{"compound": "BiGa4Sb3", "space_group": "I4mm", "method": "PBE", "remark": "doubtful", "c-axis lattice parameter [Å]": 10.29}
{"compound": "Cu2ZnSnS4 (CZTS)", "space_group": "I-4", "system": "Cl_S center, 25% Cl", "method": "PBEsol", "c-axis lattice parameter [Å]": 10.83, "⟨dNN⟩ (dopant site, 4-fold coordination) [Å]": 2.594, "relative change in mean atomic volume [%]": 1.806}
{"compound": "chalcopyrite AgGaS2", "space_group": "I-42d", "system": "Cd substituting for Ag, 12.5% Cd", "method": "PBEsol", "remark": "doubtful", "c-axis lattice parameter [Å]": 10.73}
{"compound": "SrFeNO2", "space_group": "P4/mmm", "method": "PBE", "remark": "doubtful", "c-axis lattice parameter [Å]": 3.585}
{"compound": "Pt4KCsSe6", "space_group": "R3m", "method": "PBEsol", "remark": "doubtful", "c-axis lattice parameter [Å]": 20.14}
{"compound": "MoV2TiO10", "space_group": "P4", "method": "PBE", "remark": "doubtful", "c-axis lattice parameter [Å]": 4.345}
{"compound": "NbSi7C8", "space_group": "P3m1", "system": "Ga substituting for Si (site 6 of 7), 14.3% Ga", "method": "LDA", "remark": "doubtful", "c-axis lattice parameter [Å]": 20.82, "⟨dNN⟩ (dopant site, 4-fold coordination) [Å]": 1.988, "relative change in mean atomic volume [%]": 2.896}
{"compound": "AlIn", "space_group": "R-3m", "system": "Ga substituting for In, 1 in 16", "method": "PBE", "remark": "doubtful", "c-axis lattice parameter [Å]": 14.90, "relative change in mean atomic volume [%]": -1.559}
{"compound": "WMoTe4", "space_group": "P21/m", "system": "P substituting for Te (site 4 of 4), 12.5% P", "method": "PBE+D3(BJ)", "remark": "doubtful", "c-axis lattice parameter [Å]": 13.22}
{"compound": "FeLiP", "space_group": "P4/nmm", "system": "Cd_Li center, 25% Cd", "method": "PBEsol", "remark": "doubtful", "c-axis lattice parameter [Å]": 5.799, "⟨dNN⟩ (dopant site, 9-fold coordination) [Å]": 2.773, "relative change in mean atomic volume [%]": 2.857}
{"compound": "Pt3HfSe4Te4", "space_group": "P3", "system": "I_Te center (next to 3 Pt), 1 in 12", "method": "r2SCAN+D3(BJ)", "remark": "doubtful", "c-axis lattice parameter [Å]": 5.832, "⟨dNN⟩ (dopant site, 3-fold coordination) [Å]": 2.706, "relative change in mean atomic volume [%]": 0.128}
{"compound": "Tl3AsSe3 (thallium arsenic selenide)", "space_group": "R3m", "method": "PBE", "remark": "doubtful", "c-axis lattice parameter [Å]": 7.245, "lab value": "a = 9.87, c = 7.094 Å (single crystal, single-crystal X-ray diffraction)"}